Calculations on InO3Sc [R3c] with PBE yield a lowest ω_opt(Γ) (< 0 if imaginary) of 132.5 cm^-1. With PBEsol, we obtain for ceria (CeO2) [Fm-3m] a lowest ω_opt(Γ) (< 0 if imaginary) of 276.5 cm^-1 and an average high-frequency dielectric constant of 7.768. As measured, it has an electronic permittivity of 5.31 (single crystal, transmissivity and reflectivity). Calculations on Mg3SeTe2 [Imm2] with PBEsol yield a lowest ω_opt(Γ) (< 0 if imaginary) of 49.14 cm^-1 and an average high-frequency dielectric constant of 5.388. Calculations on an atomically thin sheet of I2Mn with LDA+U yield a lowest ω_opt(Γ) (< 0 if imaginary) of 64.66 cm^-1. Calculations on Sn2STe [P4/mmm] (at 2 GPa) with PBE yield a lowest ω_opt(Γ) (< 0 if imaginary) of -106.5 cm^-1. Calculations on zinc-blende SZn (-1.5% isotropic strain within the (001) plane) with PET-OMat-S (machine-learned potential) yield a lowest ω_opt(Γ) (< 0 if imaginary) of 265.2 cm^-1. Calculations on 1T-NbTe2 [P-3m1] ([1-100]–[0001] shear strain: +2.25%) with optB88-vdW yield a lowest ω_opt(Γ) (< 0 if imaginary) of 102.1 cm^-1. Calculations on BeCdSSe [P3m1] with RPBE+U yield a lowest ω_opt(Γ) (< 0 if imaginary) of 78.90 cm^-1. With PET-OMat-S (machine-learned potential), we obtain for ClCo2P [P3m1] a lowest ω_opt(Γ) (< 0 if imaginary) of 48.11 cm^-1. With PBEsol, we obtain for Hg6SSe5 [P3m1] a lowest ω_opt(Γ) (< 0 if imaginary) of 16.28 cm^-1. Calculations on C2HfSi [Cm] with PET-OMAD-S (machine-learned potential) yield a lowest ω_opt(Γ) (< 0 if imaginary) of 55.43 cm^-1. Calculations on Cd2HgS2Se [Imm2] with PET-OMAD-S (machine-learned potential) yield a lowest ω_opt(Γ) (< 0 if imaginary) of 27.15 cm^-1. With PBEsol, we obtain for Ba2O6SnZr [P4/mmm] a lowest ω_opt(Γ) (< 0 if imaginary) of 83.44 cm^-1, an average high-frequency dielectric constant of 4.769, a n∞ (orientational average) of 2.184 and a birefringence n∥ − n⊥ relative to the optic axis of 0.006. With LDA, we obtain for 2H-AlN a lowest ω_opt(Γ) (< 0 if imaginary) of 238.2 cm^-1, an average high-frequency dielectric constant of 4.495, a n∞ (orientational average) of 2.120 and a birefringence n∥ − n⊥ relative to the optic axis of 0.051. Measurements on it find an electronic permittivity of 4.6 and a refractive index of 2.15 (at 413.3 nm). Calculations on CsPbIBr2 [P4/mmm] with SevenNet-l3i5 (machine-learned potential) yield a lowest ω_opt(Γ) (< 0 if imaginary) of 13.81 cm^-1. Calculations on Se2Si [P4_2/mnm] with PET-OMat-S+D3(BJ) (machine-learned potential) yield a lowest ω_opt(Γ) (< 0 if imaginary) of -111.6 cm^-1.